Computed values

rVV10 predicts that C8O4Te2 [Pnnm] has a V/N of 16.0 Å^3/atom.
MACE-MPA-0+D3(BJ) (machine-learned potential) predicts that monoclinic beryllium copper gallium sulfide BeCuGaS3 [Cc] has a V/N of 16.8 Å^3/atom.
GGA-PBEsol gives monoclinic magnesium cadmium zinc oxide MgCdZn2O4 [Pm] (ε_biax = -1% in the (010) plane) a unit-cell parameter a of 5.278 angstrom, a b of 3.355 angstrom, a lattice parameter c of 5.761 angstrom, a mass density of 5.396 g/cm^3, an average nearest-neighbor distance of 1.983 angstrom and a smallest first-neighbour distance of magnesium of 1.921 angstrom.
HSE gives tetragonal RhNi3Al4 intermetallic [P4/mmm] an average DOS within approximately ±0.2 eV of the Fermi level of 0.392 states/eV per atom, a Hill shear modulus of 65.04 GPa, an aggregate Young's modulus Y (VRH) of 174.3 GPa, a stiffness matrix element C11 of 206.5 GPa, a stiffness matrix element C12 of 170.1 GPa and a stiffness matrix element C13 of 161.1 GPa.
GGA-PBEsol gives tetragonal Rb2MoOCl5 [I4mm] (+2% biaxial strain parallel to (110), zero out-of-plane strain) (remark: doubtful) an electron band mass of 1.78 m₀.
HSE predicts that tetragonal scandium chromium iron carbide ScCrFe2C [P4/mmm] has a total magnetic moment per atom of 1.23 μB per atom.
HSE predicts that Ba2NiP2 [I4/mmm] (at 1 GPa) has a largest atomic spin magnetic moment of 1.185 Bohr magnetons.
r²SCAN gives tetragonal lead cadmium tin telluride Pb2CdSnTe4 [I4/mmm] an energy relative to the P4mm ordering with 29% unlike pairs of 1.082 meV/atom.
HSE06+D3 gives C12H4F4Cl2Se2 [P-1] a calculated E_gap of 2.66 eV.
r²SCAN predicts that hexagonal Na3Sr3Sb2Bi [P-62m] has a frequency of the lowest Γ-point optical mode (negative values denote imaginary frequencies) of 66.32 1/cm.
HSE gives monoclinic hafnium zirconate [Pm] an electron band mass of 1.11 m₀.
r2SCAN+rVV10 gives orthorhombic zirconium tantalum molybdenum sulfide ZrTaMo2S8 [Pmm2] (ε_biax = -1% in the (010) plane) a unit-cell parameter a of 3.268 angstrom, a b of 12.31 angstrom, a lattice parameter c of 5.712 angstrom, a mass density of 5.208 g/cm^3, an average nearest-neighbor distance of 2.432 angstrom and a smallest first-neighbour distance of zirconium of 2.498 angstrom.
LDA predicts that tetragonal manganese chromium telluride MnCr3Te4 [P-42m] has an average DOS within approximately ±0.2 eV of the Fermi level of 1.056 states/eV per atom, an electron spin polarization in an energy window around EF of 12.60 %, a Hill shear modulus of 5.06 GPa, an aggregate Young's modulus Y (VRH) of 14.29 GPa, a stiffness matrix element C11 of 42.28 GPa and a stiffness matrix element C12 of 27.98 GPa.
SevenNet-l3i5 (machine-learned potential) predicts that monoclinic Ir3Cu7 intermetallic [Cm] has a frequency of the lowest Γ-point optical mode (negative values denote imaginary frequencies) of 59.88 1/cm.
LDA gives RuNi4Al5 [P4/mmm] (remark: doubtful: it includes the strain energy of another functional's geometry) a formation energy of -0.68 eV per atom.
LDA gives monoclinic C4H4N8O2 [P21/c] (ε_[001] = -2.4%, uniaxial) a calculated E_gap of 2.17 eV.
PET-OMat-S (machine-learned potential) predicts that Ti4CoNi3Si4 [Pm] (-4.5% uniaxial strain along [010]) has a strain energy of 11.94 meV/atom and an applied uniaxial stress (σ > 0 for tension) of -6.049 GPa.
GGA-PBEsol gives cubic Heusler Mn3Ga (remark: not the ground state) an incompressibility of 227 GPa.
GAM predicts that monoclinic AgInOS [P21/c] (remark: doubtful: the gap is so narrow that the bands may be inverted) has a hole effective mass (harmonic mean over directions) of 1.831 m₀.
rVV10 predicts that Au2ClF3 [P-1] has a formation energy of -0.82 eV per atom.
r²SCAN predicts that tetragonal Sr4Sb2S [I4/mmm] has a mass density of 4.020 g/cm^3, an average nearest-neighbor distance of 2.984 angstrom, a unit-cell parameter a of 5.468 angstrom, a lattice parameter c of 17.30 angstrom and an average distance from the Sr site to its 2 nearest neighbors of 2.953 angstrom.
GGA-PBEsol gives rhombohedral RbKCl2F12 [R-3] (ε_biax = -2% in the (11-20) plane) a V/N of 14.6 Å^3/atom.
PET-OMat-S (machine-learned potential) gives tetragonal MnPd2Co intermetallic [I4/mmm] a V/N of 13.9 Å^3/atom.
HSE gives Sr4MgS5 [I4/mmm] a unit-cell parameter a of 4.202 angstrom, a lattice parameter c of 29.23 angstrom, a mass density of 3.442 g/cm^3 and an average nearest-neighbor distance of 2.825 angstrom.
HSE gives CaIrO3-type magnesium metagermanate (ε_biax = -0.5% in the (001) plane) a calculated E_gap of 4.81 eV. When unstrained MgGeO3 (Pbca) is measured, the optical gap is 5.68 eV (polycrystal, 295 K, diffuse reflectance).
LDA predicts that monoclinic yttrium scandium gallium nitride Y2ScGaN4 [C2] (remark: doubtful: it includes the strain energy of another functional's geometry) has a configurational energy (Pmm2 ordering taken as zero) of 24.20 meV/atom.
GGA-PBEsol gives rhombohedral gadolinium lithium sulfide GdLiS2 [R-3m] (fixed GdInS2 cell) a largest atomic spin magnetic moment of 6.779 Bohr magnetons.
LDA predicts that HfPtAu7 [Imm2] has an average DOS within approximately ±0.2 eV of the Fermi level of 0.500 states/eV per atom.
HSE gives monoclinic SrZrSbPO8 [Cm] (remark: doubtful) a hole effective mass (harmonic mean over directions) of 4.297 m₀.
r²SCAN gives Ti2CuAl2 [R3m] (+2% uniaxial strain along [0001]) a V/N of 15.9 Å^3/atom.
DSH predicts that monoclinic oxovanadium(V) phosphate [C2/c] has a calculated E_gap of 2.78 eV.
r2SCAN+D3(BJ) predicts that trigonal NbV2S2Se4 [P3m1] (ferromagnetic configuration) (remark: doubtful) has a total magnetic moment per atom of 0.31 μB per atom.